DFT results

According to LDA, Na₃PSe₃ in P2₁3 has a formation enthalpy of -0.77 eV atom⁻¹.

According to WC, AuAlSn₂ in P-3m1 has a formation enthalpy of -0.09 eV atom⁻¹.

According to HSE06, InP has a calculated minimum vertical band gap of 1.035 eV. Experimentally, InP (F-43m) has a band gap of 1.35 eV (sphalerite, at Γ).

According to PBE, Si2N2O in Cmc21 (+1.5% biaxial strain in the (010) plane) (remark: doubtful) has a strain energy of 5.670 meV atom⁻¹.

According to PBE+D3(BJ), AlB₅N₆ in P-6m2 has a calculated energy gap of 2.47 eV.

At the HSE03 level, a sheet of WMoO6 shows a calculated minimum vertical band gap of 3.141 eV.

At the PBE level, YIn₂Ga₉N₁₂ in P1 (+3% (010) biaxial strain) shows a strain energy of 19.45 meV atom⁻¹ and an average in-plane stress (tensile positive) of 7.784 GPa.

At the LDA level, Sn₂S₂SeTe in P3m1 (+0.75% (0001) biaxial strain) shows a mean density of states in a window of roughly ±0.2 eV centred on EF of 0.230 states/eV per atom, a strain energy of 0.901 meV atom⁻¹ and an average in-plane stress (tensile positive) of 0.856 GPa.

According to PBE, Fe₄Zr₂Ge₅ in Ibam has a lattice constant a of 7.735 Å, a length of lattice vector b of 16.26 Å and a lattice constant c of 5.242 Å.

According to r2SCAN, LiTaRu2 in Fm-3m (on the lattice of LiWRu2) has a single-crystal elastic constant C44 of 70.15 GPa, an isotropic Poisson ratio (VRH) of 0.353, a polycrystalline longitudinal elastic wave velocity vl of 5.297 km/s, an aggregate shear-wave velocity VS of 2.525 km/s and a Debye temperature from elastic wave velocities of 354.2 K.

At the LDA level, Mo₂SSe₂Te in P3m1 (+1% (0001) biaxial strain) (remark: without LO-TO splitting) shows a highest Γ-point phonon frequency of 420 1/cm.

According to r2SCAN, CoSeO₄F in C2/c has a max. atomic spin moment ms of 3.090 μ_B.

According to PBE0, MgZnO2 in R3m has a calculated energy gap of 4.08 eV. In the lab, Mg0.5Zn0.5O (alloy) shows a band gap of 4.5 eV (film).

At the r2SCAN level, Ag₂Co₃ in R-3m (at the lattice parameters of Ag₂Cu₃) shows a mean density of states in a window of roughly ±0.2 eV centred on EF of 0.741 states/eV per atom, a spin polarization around the Fermi energy of -65.65 % and a max. atomic spin moment ms of 1.986 μ_B.

At the PBEsol level, MgZn₂O₃ in P6₃mc (at the lattice parameters of CdZn₂O₃) shows a mean nearest-neighbour distance of 2.033 Å and a ⟨dNN⟩ (Mg site, 4-fold coordination) of 2.040 Å.

At the PBEsol level, VHf2NbO8 in Cmm2 shows a formation enthalpy of -3.05 eV atom⁻¹.

According to optB86b-vdW, CdMn3Te4 in P-3m1 (at 6 GPa) has a net magnetic moment μ of 0.56 μ_B/atom.

At the PBEsol level, Mo₄AlC₃ in P6₃/mmc (at the lattice parameters of Nb₄AlC₃) shows a mean density of states in a window of roughly ±0.4 eV centred on EF of 0.641 states/eV per atom.

According to PBE, a two-dimensional (2D) nanosheet of SnBiSbTe₄ (uniaxial strain εyy = +1%, y in-plane and ⊥ shortest lattice vector) has a mean nearest-neighbour distance of 3.107 Å, a height difference Δz between the highest and lowest atoms of 11.18 Å, a minimum distance from Sb to its nearest neighbors of 3.029 Å, a longest Sb–neighbour distance in the first coordination sphere of 3.226 Å and a resulting in-plane strain in the transverse direction of -0.226 %.

At the LDA level, MnS in Fm-3m (remark: not the ground state; without LO-TO splitting) shows a highest Γ-point phonon frequency of 282 1/cm. In experiments on MnS (rock salt, Fm-3m), the highest zone-centre phonon is 185 cm⁻¹ (infrared reflectance).

At the PBEsol level, R-Nb₂O₅ shows a volume per atom of 13.9 A^3/atom. Experimentally, it has a volume of 14.64 Å³/atom (diffraction).

According to SevenNet-0+D3(BJ) (machine-learned potential), Ba2BiTaO6 in R-3 (remark: without LO-TO splitting) has a highest Γ-point phonon frequency of 758 1/cm.

According to PET-OMat-S (machine-learned potential), CdPbSe₂ in P3m1 has a lowest Γ-point phonon frequency excluding acoustic modes (imaginary reported as negative) of 20.83 1/cm.

According to rev-vdW-DF2, alpha-GeSe in Pnma has a longest Se–neighbour distance in the first coordination sphere of 2.611 Å.